Q: What does r²SCANh give for GdCuHg7Zn7Se8S8 (space group Cm)?
A: The volume is 24 Å³/atom.

Task: estimate the r²SCAN+rVV10 result for cubic RbSbO₃ (space group Pn3̄).
Answer: volume 15 Å³/atom

Task: estimate the rev-vdW-DF2 result for trigonal WBSe₃ (space group P3̄m1).
Answer: volume 19 Å³/atom

Q: What does r²SCAN+rVV10 give for rhombohedral BiSc₃Ge₁₂Se₁₈ (space group R3̄)?
A: The volume is 24 Å³/atom.

Task: estimate the r2SCAN result for monoclinic RbZr₁₀O₄N₈ (space group P2₁/m).
Answer: volume 14 Å³/atom

Task: estimate the r2SCAN result for Ti5Ta2Si2N10 (space group P-3m1) (no spin).
Answer: volume 10 Å³/atom

Task: estimate the r²SCAN+U result for rhombohedral Li₃MgMnAl₃O₈ (space group R3̄m).
Answer: volume 9 Å³/atom

Task: estimate the r²SCAN+rVV10 result for hexagonal Nb₃W₂Si₃C (space group P6₃/mcm).
Answer: volume 14 Å³/atom

Task: estimate the r2SCAN result for rhombohedral Sc₂FeCo₃ (space group R3̄m).
Answer: volume 14 Å³/atom

Q: What does r2SCAN give for monoclinic TaW₃TcO₁₅ (space group P2₁)?
A: The volume is 14 Å³/atom.

Task: estimate the r2SCAN result for orthorhombic NaAl₃ (space group Cmcm).
Answer: volume 20 Å³/atom

Q: What does r2SCAN give for rhombohedral NaPa₃P₄ (space group R3̄m)?
A: The volume is 23 Å³/atom.

Q: What does r²SCANh give for rhombohedral Zn₁₅Sn₁₆GeO₄₈ (space group R3)?
A: The volume is 11 Å³/atom.

Q: What does r2SCAN give for monoclinic ZrTaVIr₃Sn₂Bi (space group Cm)?
A: The volume is 20 Å³/atom.

Q: What does r²SCANh give for monoclinic Ca₇PdGa₁₆Se₁₆S₁₆ (space group P2)?
A: The volume is 24 Å³/atom.

Q: What does r2SCAN give for hexagonal K₃B₉C₁₉N₄ (space group P6̄m2)?
A: The volume is 14 Å³/atom.

Task: estimate the r2SCAN result for Mg3Pt5B (space group Pmc21).
Answer: volume 15 Å³/atom

Q: What does r2SCAN give for NaBaPd (space group Pnma)?
A: The volume is 30 Å³/atom.

Q: What does PBEsol give for rhombohedral Ti₉Ta₁₁Sn₂Ge₆C₁₆ (space group R3̄m)?
A: The volume is 13 Å³/atom.

Q: What does HSE06 give for rhombohedral LaAgO₂ (space group R3̄m)?
A: The volume is 19 Å³/atom.

Task: estimate the r2SCAN result for orthorhombic TiTa₃PbB₄ (space group Immm).
Answer: volume 13 Å³/atom

Q: What does r2SCAN give for trigonal NiRu₄Cu₃H₂ (space group P3m1)?
A: The volume is 11 Å³/atom.

Q: What does optB86b-vdW give for trigonal NiIrSb₂ (space group P3̄m1)?
A: The volume is 19 Å³/atom.

Task: estimate the r2SCAN result for CaMo3Se4 (space group P-1).
Answer: volume 23 Å³/atom

Task: estimate the r2SCAN result for orthorhombic La₆Ir₃O (space group Cmc2₁).
Answer: volume 28 Å³/atom

Task: estimate the r2SCAN result for cubic TaRu₃ (space group Pm3̄m).
Answer: volume 15 Å³/atom

Task: estimate the HSEsol result for orthorhombic ordered AlAs₀.₂P₀.₈ (space group Cmc2₁).
Answer: volume 21 Å³/atom

Q: What does r2SCAN give for orthorhombic CdZnPBr (space group I2₁2₁2₁)?
A: The volume is 26 Å³/atom.

Task: estimate the r²SCAN+rVV10 result for monoclinic indium(II) sulfide (InS) (space group Cm) (spin-restricted).
Answer: volume 27 Å³/atom
When InS (Pnnm) is measured, the volume is 23.29 Å³/atom (diffraction).

Q: What does r2SCAN give for trigonal Zr₂₈Ti₈In₉Pb₃C₂₀Bi₈As (space group P3m1)?
A: The volume is 19 Å³/atom.

Task: estimate the r2SCAN result for orthorhombic Ba₂CuH₄Cl (space group Ama2).
Answer: volume 19 Å³/atom

Q: What does r2SCAN give for cubic pyrochlore silver metaantimonate?
A: The volume is 14 Å³/atom.
In the lab, AgSbO3 (Fd-3m) shows a volume of 13.44 Å³/atom (298 K, diffraction).